- CsMo<sub>2</sub>O<sub>2</sub>(PO<sub>4</sub>)(P<sub>2</sub>O<sub>7</sub>) (space group #13): r2SCAN+U mean atomic volume 15.2 A^3/atom
- rubidium titanium telluride RbTiTe<sub>2</sub> (space group #160): r2SCAN+rVV10 mean atomic volume 30.4 A^3/atom
- NaInSi<sub>2</sub>O<sub>6</sub> pyroxene: DFT (r2SCAN) mean atomic volume 11.7 A^3/atom [observed: volume = 11.59 Å³/atom (diffraction)]
- NaInTeSe (space group P63/mmc): DFT (r2SCAN) mean atomic volume 27.4 A^3/atom
- K2TiAs2 (space group Ibam): DFT (PBE) mean atomic volume 32.1 A^3/atom
- Rb<sub>2</sub>MgSbI (space group #129): optB86b-vdW mean atomic volume 39.2 A^3/atom
- Pb2ZnF6 (space group I4/mmm): PBE0 mean atomic volume 14.1 A^3/atom
- lithium copper oxide Li<sub>3</sub>CuO<sub>2</sub> (space group #58): r2SCANh mean atomic volume 9.9 A^3/atom
- osmium vanadium fluoride OsVF<sub>8</sub> (space group #13): r2SCAN+U mean atomic volume 13.0 A^3/atom
- Ti-Au-Zn compound Ti<sub>4</sub>AuZn<sub>3</sub> (space group #229): DFT (PBE) mean atomic volume 16.1 A^3/atom
- potassium silver chloride KAgCl<sub>3</sub> (space group #87): HSEsol mean atomic volume 25.2 A^3/atom
- cerium ruthenium phosphide CeRuP (space group #109): DFT (r2SCAN) mean atomic volume 19.0 A^3/atom
- KLiSiF6 (space group P312): r2SCANh mean atomic volume 13.4 A^3/atom
- Na<sub>2</sub>OH<sub>6</sub>F<sub>6</sub> (space group #14): r2SCAN+rVV10 mean atomic volume 9.6 A^3/atom
- BaCo<sub>2</sub>(PO<sub>4</sub>)<sub>2</sub>·H<sub>2</sub>O (space group #5): r2SCAN+U mean atomic volume 11.8 A^3/atom
- Ba<sub>2</sub>SeCl<sub>2</sub> (space group #164): DFT (r2SCAN) mean atomic volume 34.4 A^3/atom